Simulation summary

Calculations on Ag6ZnSn [No. 25] (-1.2% (100) biaxial strain) with PET-OMAD-S (machine-learned potential) yield a volume per atom of 16.8 Å^3/atom.

With MACE-MPA-0 (machine-learned potential), we obtain for SrBiNO2 [I4/mcm] a ΔEf of -1.10 eV/atom.

With DFT (PBE), we obtain for NaLiTaNbO6 [R3] a volume per atom of 11.8 Å^3/atom.

Calculations on an ultrathin sheet of ordered MoSe0.5S1.5 with PW91 (remark: doubtful) yield a hole effective mass (harmonic mean over directions) of 0.444 m0.

With LDA (VWN), we obtain for MgSnO2 [P4mm] (at 2 GPa) a calculated lowest direct bandgap of 1.718 eV.

Calculations on BaSrHf2O6 [Fm-3m] with DFT (r2SCAN) yield a calculated lowest direct bandgap of 4.151 eV.

Calculations on ordered GeS0.5Se0.5 [No. 31] (-1.5% (010) biaxial strain) with rev-vdW-DF2 yield a conduction-band effective mass of 0.24 m0.

Calculations on tetragonal scheelite NaO4I (pressure: 12 GPa) with DFT (PBE) yield a lowest optical phonon frequency at Γ (imaginary shown as negative) of 102.9 1/cm, a one-third of the trace of the high-frequency dielectric tensor of 3.859 and a direction-averaged n(0) of 1.964. As measured, NaO4I (I41/a) at ambient pressure has a refractive index of 1.743 (powder, at 589 nm, along c, grain immersion in white light).